r2SCAN run on Gd5Tc2O12 (C2/m, #12) finished: V/N = 14 A^3/atom
r2SCAN+rVV10 run on ScZrTe3 (C2/m) finished: V/N = 29 A^3/atom
r2SCAN run on ZrTi5Ni6 (Cmmm, #65) finished: V/N = 14 A^3/atom
r2SCAN+U+rVV10 run on K3Co2Cl8 (P-1) finished: V/N = 27 A^3/atom
r2SCAN+rVV10 run on BaIrCl6 (C2/c, #15) finished: V/N = 26 A^3/atom
r2SCAN run on MgCd(NO2)4·2H2O (C2/c, #15) finished: V/N = 12 A^3/atom; vs measured: volume 11.95 Å³/atom (diffraction)
r2SCAN run on MoNiPt2 (Pmmn, #59) finished: V/N = 14 A^3/atom
r2SCAN run on PdInSb (F-43m, #216) finished: V/N = 23 A^3/atom